Calculated properties

PBEsol run on BaLu₂O₆Sr₂ (I4/mmm) finished: average volume per atom = 17 A^3/atom
HSEsol run on F₂Fe₂O₄Sr₃ (I4/mmm) finished: average volume per atom = 14 A^3/atom
HSE06 run on AgAu7CuSn2 (Cm), -2.25% uniaxial strain along [100] finished: average volume per atom = 19 A^3/atom
r2SCAN run on Ag₂CdSSe₃Sn (Aem2) finished: average volume per atom = 27 A^3/atom
SevenNet-l3i5 (machine-learned potential) run on AgCu₄Ta (F4̄3m) finished: average volume per atom = 14 A^3/atom
HSEsol run on LaCu (P63/mmc) finished: average volume per atom = 25 A^3/atom
PET-MAD-S 1.6 (machine-learned potential) run on Ag₂AlLaPb (I4mm), ordered, space group I4mm, 100% unlike pairs finished: average volume per atom = 23 A^3/atom
r2SCAN+D3(BJ) run on sulfur dioxide (Aea2) finished: average volume per atom = 17 A^3/atom [experiment: volume = 18.45 Å³/atom (143 K, diffraction)]